| crystal | space group | system | functional | remark | result | observed |
|---|---|---|---|---|---|---|
| InAl4As3P2 | Imm2, no. 44 | - | TASK | - | effective mass of electrons 0.39 m_e | - |
| ZrMo2Se8 | P-3m1 | - | HSE06+D3(BJ) | - | calculated band gap 0.51 eV | - |
| β-PbO2 | P42/mnm, no. 136 | -1.2% biaxial strain in the (100) plane | HSE | - | volume per atom 13.8 Å³ per atom | unstrained PbO2 (P42/mnm): volume 13.87 Å³/atom (diffraction) |
| RbKSb2S4 | C2, no. 5 | +0.8% biaxial strain in the (001) plane | r2SCAN+SOC | - | calculated band gap 1.91 eV | - |
| Sn2ZrSe6 | R-3 | -3.6% biaxial strain in the (0001) plane | HSE06+D3(BJ) | - | calculated band gap 0.81 eV | - |
| LaNi2B2 | C2/c | - | GGA-PBEsol | without LO-TO splitting | maximum zone-center phonon frequency (no LO-TO splitting) 747 cm-1 | - |
| HInS2 | R3m, no. 160 | - | HSE | - | ρ 3.514 g/cc; nearest-neighbor distance averaged over all atoms 1.920 Å; unit cell dimension a 3.889 Å; unit-cell parameter c 19.47 Å | - |
| Zn2Y2Cu2As3P | Cm | - | r2SCAN+D3(BJ) | - | volume per atom 18.7 Å³ per atom | - |
| CsI | P63/mmc, no. 194 | - | DD-PBE0 | - | calculated lowest direct band-gap energy E_dir 6.422 eV | CsI (B2 (CsCl-type), Pm-3m): band gap 6.3 eV |
| ZrSSe | P3m1 | at 4.5 GPa | DFT-LDA | - | volume per atom 20.3 Å³ per atom | - |
| SnZrSSe3 | P3m1 | - | sX-LDA | - | calculated band gap 0.64 eV | - |
| Zr4NbV3W4 | P2/m, no. 10 | - | GGA-PBEsol | - | bulk modulus B0 190 GPa | - |
| TiCrNiAl | F-43m | +2.4% uniaxial strain along [001], other dimensions held | MACE-MPA-0 (machine-learned potential) | - | ΔE vs. the undeformed cell 4.658 meV atom⁻¹; σ (uniaxial, tension positive) 4.365 GPa | - |
| Nb2NiAl3 | R-3m, no. 166 | - | PET-OMat-S (machine-learned potential) | - | frequency of the highest optical mode at Γ in the computed cell 517.4 cm-1 | - |
| Ba2AgCuS4 | P4/mmm, no. 123 | - | HSE | - | volume per atom 25.2 Å³ per atom | - |
| TaMoS3Te | P3m1, no. 156 | +2% biaxial strain in the (0001) plane, other dimensions held | rVV10 | without LO-TO splitting | maximum zone-center phonon frequency (no LO-TO splitting) 400 cm-1 | - |
| Co2SbAsS2 | P21 | - | PET-OMat-S+D3(BJ) (machine-learned potential) | - | bulk modulus B0 139 GPa | - |
| K2HfH6 | P-62m, no. 189 | +1.5% biaxial strain in the (0001) plane, other dimensions held | GGA-PBEsol | - | ΔE vs. the undeformed cell 1.559 meV atom⁻¹; ⟨σ∥⟩ (tension positive) 1.315 GPa | - |
| Li2TeIBr5 | Cm, no. 8 | -2% uniaxial strain along [100] | HSE06+D3 | - | unit cell dimension a 6.749 Å; lattice constant b 11.89 Å; unit-cell parameter c 6.646 Å; ρ 4.164 g/cc; nearest-neighbor distance averaged over all atoms 2.677 Å; shortest I–neighbor distance in the first coordination shell 2.834 Å | - |
| Si4C3Ge | P-43m, no. 215 | at 3 GPa | r²SCAN | metallic, and in good metals electrons carry most of the heat; the lattice part leaves out scattering by electrons, so may be too high | minimum optical phonon frequency ω_min at the Γ point (imaginary modes negative) 214.5 cm-1; Tr(κL)/3 at 300 K 75.53 W/mK; average lattice thermal conductivity of the isotopically pure crystal at 300 K 88.92 W/mK | - |
| MoFe2GaN | P4/mmm, no. 123 | - | r2SCAN+rVV10 | - | density of states within about 0.2 eV of the Fermi energy 0.448 states/eV per atom; spin polarization P close to the Fermi level -83.70 %; highest spin magnetic moment among all atomic sites 2.326 Bohr magnetons | - |
| CsRbLi2Te2 | P4mm, no. 99 | - | r2SCAN+D3(BJ)-ATM | - | minimum optical phonon frequency ω_min at the Γ point (imaginary modes negative) 53.31 cm-1; mean electronic dielectric constant ε∞ 4.212; polarization-averaged long-wavelength refractive index 2.052; optical anisotropy Δn (ne − no) -0.080 | - |
| Te | P3121, no. 152 | at 1 GPa | r2SCAN+D3(BJ) | - | volume per atom 32.7 Å³ per atom | Te (P3121) at ambient pressure: volume 33.99 Å³/atom (diffraction) |
| TiRhCuSn | F-43m, no. 216 | - | vdW-DF2 | - | minimum optical phonon frequency ω_min at the Γ point (imaginary modes negative) 93.29 cm-1 | - |